DFT results

With MACE-MPA-0 (machine-learned potential), we obtain for Ga$_{2}$CuAuO$_{4}$ (P$\bar{6}$m2, hexagonal) (16 GPa) an atomic volume of 11 Å³ per atom.
Calculations on Cu$_{3}$Ca$_{2}$Sb (R$\bar{3}$m, rhombohedral) with TM yield an atomic volume of 19 Å³ per atom.
With optPBE-vdW, we obtain for AuTi$_{3}$ (Cmcm, orthorhombic) an atomic volume of 17 Å³ per atom. In the lab, AuTi3 (Pm-3m) shows a volume of 17.83 Å³/atom (diffraction).
With DFT (LDA), we obtain for Al$_{2}$InPAs$_{2}$ (Immm, orthorhombic) an atomic volume of 18 Å³ per atom.
With DFT-PBEsol, we obtain for MoWN (P2/m, monoclinic) an atomic volume of 12 Å³ per atom.
With r2SCAN+SOC, we obtain for Pt$_{2}$YSc (P4/mmm, tetragonal) an atomic volume of 19 Å³ per atom.
Calculations on Pt$_{2}$BaAs (I$\bar{4}$2d, tetragonal) (0.5 GPa) with BEEF-vdW yield an atomic volume of 29 Å³ per atom.
Calculations on Y2Ag3 (I4/mmm) with DFT (LDA) yield an atomic volume of 20 Å³ per atom.
Calculations on Mo$_{5}$Lu (P4/mmm, tetragonal) (uniaxial strain ∥ [100]: -0.5%) with HSE12+SOC yield an atomic volume of 17 Å³ per atom.
With DFT-PBEsol, we obtain for TaNb2HfC4 (P3m1) an atomic volume of 13 Å³ per atom.
Calculations on Bi$_{5}$SbAs$_{3}$Se$_{3}$ (Cm, monoclinic) with DFT (r2SCAN) yield an atomic volume of 27 Å³ per atom.
Calculations on SnRaO$_{3}$ (Pm$\bar{3}$m, cubic) with DFT (r2SCAN) yield an atomic volume of 15 Å³ per atom.
Calculations on Al$_{4}$AuPt$_{5}$Ca$_{2}$ (Cmmm, orthorhombic) with WC yield an atomic volume of 18 Å³ per atom.
Calculations on Laves phase Bi$_{2}$Cs with DFT-PBEsol yield an atomic volume of 37 Å³ per atom.
With MS1, we obtain for Mg$_{3}$STe$_{2}$ (Imm2, orthorhombic) an atomic volume of 30 Å³ per atom.
With PET-OMat-S (machine-learned potential), we obtain for Cu$_{2}$RuSc$_{3}$ (P4/mmm, tetragonal) an atomic volume of 17 Å³ per atom.